Computed values

SrYGaO4 (space group #107); PBE; lowest optical phonon frequency at Γ (imaginary shown as negative) -84.16 cm^-1; mean electronic dielectric constant ε∞ 4.404
Al2NCl, sheet; PBE; cell parameter a 3.210 Å; lattice parameter b 9.440 Å; average nearest-neighbor distance 1.953 Å; thickness t measured between outermost atomic centres 5.787 Å; smallest first-neighbour distance of nitrogen 1.827 Å; maximum first-shell bond length around nitrogen 1.837 Å
NaTl-type LiCd; PBE; near-Fermi-level density of states (DOS, window half-width ≈ 0.2 eV) 0.324 states/eV per atom; ⟨vF⟩ 10.51 10⁵ m/s
CaSnCl4 (space group #129); rev-vdW-DF2; hole conductivity effective mass (directional harmonic mean) 1.520 mₑ
dicalcium nitride hydride (space group #164), -3% uniaxial deformation along [0001], cell otherwise fixed; PBEsol; average nearest-neighbor distance 2.427 Å; smallest first-neighbour distance of calcium 2.364 Å; maximum first-shell bond length around calcium 2.617 Å
InCuO (space group #15), 10 GPa; SCAN (remark: doubtful: the average over energy may be far from the value at the Fermi level itself, and can even change the other way); near-Fermi-level density of states (DOS, window half-width ≈ 0.4 eV) 0.171 states/eV per atom
DyAuGe (space group #186); PBEsol; enthalpy of formation -0.9 eV atom⁻¹
LaLuGa2O6 (space group #123); MACE-MPA-0 (machine-learned potential) (remark: without LO-TO splitting); highest-frequency Γ mode without LO–TO splitting 763 cm^-1
KLaZrNbO6 (space group #216); PBEsol; near-Fermi-level density of states (DOS, window half-width ≈ 0.2 eV) 0.240 states/eV per atom
HfSi3O8 (space group #3), +1.5% (001) biaxial strain; HSE06@PBE; calculated minimum direct band gap 6.504 eV
Pb3ZrHf2O9 (space group #65); r2SCAN; calculated density 9.501 g/cm3; average nearest-neighbor distance 2.188 Å; cell parameter a 5.850 Å; lattice parameter b 17.58 Å; c lattice constant 4.126 Å; average nearest-neighbor distance at the 6-coordinate Hf site 2.061 Å
Pb4SeTe3 (space group #166), ε_biax = +2.4% in the (0001) plane, all other strains zero; GFN1-xTB (tight binding); strain energy 20.42 meV/atom; mean in-plane stress σ∥ (positive = tensile) 4.493 GPa
In2Ga3AlN6 (space group #6), +1.5% (001) biaxial strain; HSE06@PBE; calculated energy gap 1.6 eV
ScGaAlN3 (space group P3m1), +1.8% shear strain between [1-100] and [11-20]; PET-OMAD-S (machine-learned potential); strain energy 1.596 meV/atom; shear stress 2.934 GPa
PbAl2HfO6 (space group #123), 2 GPa; HSE06@PBE; calculated energy gap 3.5 eV
mercury(II) sulfate (space group #216); LDA; V/N 24 Å³/atom; vs measured: HgSO4 (Pmn21): volume 12.59 Å³/atom (diffraction)
Cd2SSe (space group #156), with the lattice vectors of Hg2SSe; LDA; lowest optical phonon frequency at Γ (imaginary shown as negative) 38.63 cm^-1
tetragonal calcium titanium trioxide perovskite, -1.2% (001) biaxial strain; SevenNet-l3i5 (machine-learned potential); V/N 11 Å³/atom; vs measured: unstrained CaTiO3 (I4/mcm): volume 11.76 Å³/atom (298 K, diffraction)
manganese monoantimonide (space group #194), wurtzite starting geometry; r2SCAN; magnetic moment per atom 2.0 μB per atom; vs measured: saturation moment per atom 1.75 μB (NiAs type, extrapolated to 0 K)
ZnZrH6 (space group R-3m), at 20 GPa; PBEsol; dilatation ΔV/V -13.28 %
InGa2ScN4 (space group #111); SevenNet-0 (machine-learned potential); G_VRH 59.82 GPa; Young's modulus (Voigt–Reuss–Hill average) 157.8 GPa; elastic modulus C11 187.8 GPa; elastic modulus C12 119.2 GPa; elastic modulus C13 121.8 GPa; elastic modulus C33 206.8 GPa
NaMgHBr2 (space group #47); PBEsol; enthalpy of formation -1.1 eV atom⁻¹
barium zinc fluoride (space group #36), +1% uniaxial deformation along [100], cell otherwise fixed; r2SCAN; calculated minimum direct band gap 5.390 eV
KBa4Sb3O (space group #140); PBE; enthalpy of formation -1.3 eV atom⁻¹